Computed values

fluorite-type purple plague
functional: PBE
V/N: 18.5 Å3/atom
experiment: volume = 18.00 Å³/atom (diffraction)

BaCa2Nb4O12Sr (space group No. 107)
functional: PBEsol
V/N: 13.2 Å3/atom

AsCrP (space group No. 12)
functional: PBEsol
formation energy: -0.40 eV/atom

CN5Nb2Ta4 (space group No. 6), neutral N monovacancy (site 3 of 5), 24-atom cell
functional: PBE
mean radial shift ⟨Δr⟩ of the defect's first neighbours (negative if inward): -0.002 Å
displacement d_max of the most displaced host atom: 0.090 Å

C2SiTi (space group No. 160)
functional: PBE
formation energy: -0.10 eV/atom

PbS2Sn (space group No. 38), isolated sheet, 3 layers
functional: rVV10
energy of cleavage: 0.61 J/m2

Nb2Se3SBr4 (space group Cm)
functional: SCAN
remark: doubtful: it includes the strain energy of another functional's geometry
mixing energy relative to NbSe2Br2 and NbS2Br2 in the C2/m structure: 5.43 meV per atom

Li2Pt3B (space group P4332), (001) surface, 6.8 Å film
functional: PBEsol
nearest-neighbor distance averaged over all atoms: 2.243 Å
film thickness t from the outermost nuclear positions: 6.018 Å
separation of the closest pair of atoms: 2.033 Å